DFT results

crystal, symmetry, theory, mean atomic volume [Å^3/atom], lab value
Ag1 F2 Mn1 O4 Sb1, P-1, r2SCAN+U+rVV10, 11.4, -
Ca3N2, Ia-3, r2SCANh, 18.5, -
Bi1 Co1 S5 Y1, Pmn2_1, r2SCAN+rVV10, 19.5, -
Li2 Mn1 O5 Rh2, P3m1, r2SCAN+U, 10.1, -
CoRuO3, P-1, r2SCAN+U, 10.4, -
Ni3In, P63/mmc, DFT-PBEsol, 12.5, -
Ge2 N5 Ti1 Zr1, P3m1, DFT-r2SCAN, 11.7, -
Si3 Sr3 Y2, Cmce, DFT-r2SCAN, 29.2, -
Al1 Si6, Imma, DFT-r2SCAN, 20.1, -
La1 N2 S1 Ta1, P4mm, r2SCAN+D4, 17.9, -
F2 H1 Na1, R-3m, DFT-r2SCAN, 11.6, volume = 11.98 Å³/atom (diffraction)
Ge1 Ni2 V1, P6_3/mmc, DFT-r2SCAN, 12.5, -
GdB2C, R-3m, DFT-r2SCAN, 11.6, -
Ba6 Cs12 Mn1 Mo11 O48, P1, r2SCAN+U, 19.7, -
Cu1 Fe1 O2, I4_1cd, r2SCAN+U, 15.1, Cu1 Fe1 O2 (R-3m): volume = 11.41 Å³/atom (diffraction)
La2Th3, R-3m, r2SCAN+rVV10, 32.4, -